Simulation summary

compound  space group  functional  volume [Å³ per atom]  experiment
Ir2SiZr  No. 62  r2SCAN  15.6  -
AgLi2Sn2  No. 141  r2SCAN+rVV10  20.7  -
W3MoSe8  P-6m2  r2SCAN+rVV10  20.7  -
Cd2NbPd9  No. 123  r2SCAN  15.7  -
BiMn2O6  No. 162  r2SCAN  11.1  -
2H-LiS2Ta  -  r2SCANh  15.6  -
CdC6H6O6N2·5H2O  No. 15  r2SCAN+rVV10  8.6  volume = 9.24 Å³/atom (293 K, diffraction)
CsN2Nb  No. 61  r2SCAN  21.2  -
Ba2Pd9Sb3  C2/c  r2SCAN  20.4  -
BNiW  No. 62  r2SCAN  10.2  -
Cu23MgO24  P-1  r2SCAN+U  10.4  -
ordered Mg0.2Zn0.8O  No. 119  r2SCAN+rVV10  11.7  -